Within r2SCAN+rVV10, cubic Cs₂Sn₂O₃ (space group I2₁3) is found to have a shear modulus of 14 GPa and a Young's modulus of 36 GPa. Within r2SCAN meta-GGA, tetragonal Sc₄AsSe₃ (space group I4/mmm) is found to have a shear modulus of 52 GPa and a Young's modulus of 130 GPa. LiAlSn3 (space group P-4m2) was studied in r2SCAN+rVV10, where its shear modulus equals 28 GPa and its Young's modulus equals 69 GPa. Within r2SCAN+rVV10, rhombohedral K₂Na₂ZnAs₂ (space group R3̄m) is found to have a shear modulus of 10 GPa and a Young's modulus of 25 GPa. orthorhombic Cs₂InSb₂ (space group Pnma) was studied in r2SCAN+rVV10, where its shear modulus equals 7 GPa and its Young's modulus equals 19 GPa. rhombohedral IrGaSi₆ (space group R3̄) was studied in r2SCAN meta-GGA, where its shear modulus equals 101 GPa and its Young's modulus equals 243 GPa. Within DFT (PBEsol), cubic ThFe₄Sb₁₂ (space group Im3̄) is found to have a shear modulus of 71 GPa and a Young's modulus of 173 GPa. Within r2SCAN+rVV10, orthorhombic Rb₂BaSnTe₄ (space group P2₁2₁2) is found to have a shear modulus of 7 GPa and a Young's modulus of 17 GPa. Within r2SCAN meta-GGA, cubic HfTi₃N₄ (space group Pm3̄m) is found to have a shear modulus of 190 GPa and a Young's modulus of 467 GPa. As measured, Mo5Si3 (I4/mcm) has a shear modulus of 126 GPa (single crystal, average of single-crystal elastic constants) and a Young's modulus of 323 GPa. Within r2SCAN meta-GGA, tetragonal Mo5Si3 (space group I4/mcm) is found to have a shear modulus of 131 GPa and a Young's modulus of 337 GPa. Within r2SCAN+rVV10, RbNaNb2Se4 (space group R3m) is found to have a shear modulus of 43 GPa and a Young's modulus of 107 GPa. cubic Sc₂TcRu (space group Fm3̄m) was studied in r2SCAN meta-GGA, where its shear modulus equals 35 GPa and its Young's modulus equals 96 GPa. Within r2SCAN+rVV10, orthorhombic Hg₂CdTe₂S (space group Cmc2₁) is found to have a shear modulus of 14 GPa and a Young's modulus of 37 GPa. Within r2SCAN meta-GGA, monoclinic Cs₂RbCa₂Mo₂O₈(AsO₄) (space group C2/c) is found to have a shear modulus of 24 GPa and a Young's modulus of 62 GPa. When Al2O3 (phase not stated) is measured, the shear modulus is 163.4 GPa. When Al2O3 (α, R-3c) is measured, the Young's modulus is 380 GPa. Within r2SCAN meta-GGA, theta-Al₂O₃ (space group C2/m) is found to have a shear modulus of 113 GPa and a Young's modulus of 287 GPa. Within r2SCAN meta-GGA, WSiC2 (space group P63/mmc) is found to have a shear modulus of 286 GPa and a Young's modulus of 669 GPa. Within r2SCAN meta-GGA, tetragonal Cd₂OSe (space group I4̄2d) is found to have a shear modulus of 15 GPa and a Young's modulus of 43 GPa. orthorhombic CdInPS (space group Pmm2) was studied in r2SCAN meta-GGA, where its shear modulus equals 24 GPa and its Young's modulus equals 64 GPa. Within r2SCAN meta-GGA, VO2(B) (space group C2/m) is found to have a shear modulus of 65 GPa and a Young's modulus of 174 GPa. Experiment gives As2S3 (amorphous) a shear modulus of 6.1 GPa and a Young's modulus of 15.9 GPa (298 K). Within r2SCAN+rVV10, trigonal As₂S₃ (space group P3̄m1) is found to have a shear modulus of 24 GPa and a Young's modulus of 61 GPa. Within r2SCAN meta-GGA, monoclinic HfZr₇O₁₂S₄ (space group P2₁) is found to have a shear modulus of 89 GPa and a Young's modulus of 226 GPa. Tl2Hg3S4 (space group C2/c) was studied in r2SCAN+rVV10, where its shear modulus equals 14 GPa and its Young's modulus equals 36 GPa. orthorhombic BiFeO₃ (space group Pna2₁) was studied in r2SCAN+U, where its shear modulus equals 42.6 GPa and its Young's modulus equals 107 GPa. As measured, MoB (I41/amd) has a Young's modulus of 345 GPa (α, 298 K). Within r2SCAN meta-GGA, MoB (space group I41/amd) is found to have a shear modulus of 217 GPa and a Young's modulus of 533 GPa.